compound; space group; functional; mean atomic volume [Å^3/atom]; experiment
grattarolaite (Fe3O3(PO4)); -; HSE06 hybrid DFT; 11.6; volume = 11.54 Å³/atom (diffraction)
Cu1 Hf1 Pt2; No. 59; r2SCAN meta-GGA; 15.5; -
Mo2 O13 V4; No. 12; r2SCAN+U; 12.2; -
As5 Fe12; No. 155; r2SCAN meta-GGA; 13.0; As5 Fe12 (R3): volume = 12.74 Å³/atom (diffraction)